DFT results

TaW (100) surface (space group Cmmm), 11.2 Å thick layer by r²SCAN -> workfunction 4.0 eV
PtPd5Si3 (space group Amm2), neutral Pt-on-Si antisite (next to 7 Pd and 2 Pt), 36-atom cell by r²SCAN -> avg. 1NN radial relaxation around the defect (+ outward, − inward) 0.129 angstrom, maximum host-atom displacement 0.456 angstrom
TiAs (11-20) surface (space group P63/mmc), 7.3 Å thick layer by r²SCAN+rVV10 -> workfunction 4.5 eV
NiCu6, (001) thin film, ~8 Å thick ({311} of the parent cubic lattice), outermost Cu replaced by Au by GGA-PBEsol (remark: doubtful) -> separation of the outermost nuclei along the surface normal 6.928 angstrom
Hg6SeTe5 (space group Cm), (010) surface, 6.8 Å film by PBE+D3 -> calculated direct band gap 0.780 eV
Sc3GaAl2N6 (space group C2/m) by GGA-PBEsol -> lattice parameter a 13.21 angstrom, cell length b 3.058 angstrom, lattice parameter c 6.047 angstrom, calculated density 4.768 g cm⁻³, mean nearest-neighbour (NN) spacing 2.112 angstrom, average distance from Ga to its 6 nearest neighbors 2.132 angstrom
Sn2PtS4Se2 (space group P3m1) by PBE+D3(BJ) -> isotropic shear modulus μ (Hill approximation) 24.81 GPa, E_Hill 62.02 GPa, C11 139.0 GPa, C12 40.93 GPa, C13 22.57 GPa
TiCoGe (space group P31m) by GGA-PBEsol -> mean atomic volume 13 Å³ per atom
HfZrNbN3 (space group Imm2), (010) surface, 9.0 Å film by GGA-PBE -> workfunction 2.5 eV
V2NbTa2C5 (space group Immm) by GGA-PBE -> mean atomic volume 10 Å³ per atom
Ge5SiAsP5, 2D form by DFT-LDA (remark: doubtful) -> ionization energy 5.9 eV
Mn3AgN (space group C222) by HSE03 -> maximum spin magnetic moment on a single atom 3.349 μB; vs expt.: Mn3AgN (Pm-3m): ordered moment 3.1 μB (powder, for Mn, 4.2 K, neutron diffraction)
In3P2As (space group P3m1) by r²SCAN -> calculated E_gap 0.6 eV
In3AlGa2N6 (space group Cm) by GFN1-xTB (tight binding) -> mean atomic volume 15 Å³ per atom
VWCrN3 (space group P3m1) by r²SCAN -> lattice parameter a 2.788 angstrom, lattice parameter c 8.051 angstrom
VNbN2 (110) surface (space group Cmc21), 3.9 Å thick layer by GGA-PBE -> density of electronic states g(E) within roughly 0.2 eV on either side of the Fermi level 0.871 states/eV per atom
NbW3B4 (space group Amm2) by vdW-DF-cx -> density of electronic states g(E) within roughly 0.4 eV on either side of the Fermi level 0.370 states/eV per atom
wurtzite InSb (10-10) surface, 12.1 Å thick layer by GGA-PBE -> mean nearest-neighbour (NN) spacing 2.835 angstrom, height difference between the highest and lowest nuclei in the film 10.11 angstrom, separation of the closest pair of atoms 2.782 angstrom
Nb2STeSe2, 2D form by optB86b-vdW -> workfunction 5.5 eV
Ge3Si3N8 (space group R3), Sb substituting for Ge, 1 in 6 by r²SCAN -> net spin magnetization integrated over the cell 0.999 μB, maximum spin magnetic moment on a single atom 0.213 μB
ordered W0.5Mo0.5O2 (space group Cm), 2D form, 2-layer-thick film by HSE06@PBE -> ionization energy 6.7 eV
Be2YTaSi2 (11-20) surface (space group P-3m1), 3.7 Å thick layer by GGA-PBEsol -> calculated E_gap 0.0 eV
CaPbTi2O6 (space group P4mm) by GGA-PBEsol -> lattice parameter a 3.844 angstrom
Al3PAs2 (space group P3m1), (11-20) surface, 9.9 Å film by HSE03 -> EA 4.5 eV
YF3 (10-10) surface (space group P-3m1), 17.0 Å thick layer by GGA-PBE -> EA 1.6 eV
L12 AlCu3 by r²SCAN -> density of electronic states g(E) within roughly 0.4 eV on either side of the Fermi level 0.285 states/eV per atom, enthalpy of mixing ΔH_mix with respect to pure Fm-3m copper and Fm-3m aluminum -190.4 meV/atom
FeCoP2S6 (space group C2), sheet, 2 layers by rev-vdW-DF2 -> workfunction 5.3 eV
ζ-Fe2N-type W2C (001) surface, 7.8 Å thick layer by r²SCAN (remark: doubtful: it includes the strain energy of another functional's geometry) -> γ_surf 3.5 J m-2
SrCa2PbO (space group P4/mmm) by GGA-PBEsol -> largest normal-mode wavenumber at the simulation cell's Brillouin-zone center 309.5 cm⁻¹
ordered Si1.5Ge0.5C (100) surface (space group Imm2), 8.1 Å thick layer by GGA-PBE -> EA 4.9 eV
MnSiSb2 (11-20) surface (space group P3m1), 8.1 Å thick layer by GGA-PBEsol -> mean nearest-neighbour (NN) spacing 2.540 angstrom, height difference between the highest and lowest nuclei in the film 6.201 angstrom, separation of the closest pair of atoms 2.402 angstrom
Co3Se4, (001) thin film, ~11 Å thick by r²SCAN -> calculated E_gap 0.0 eV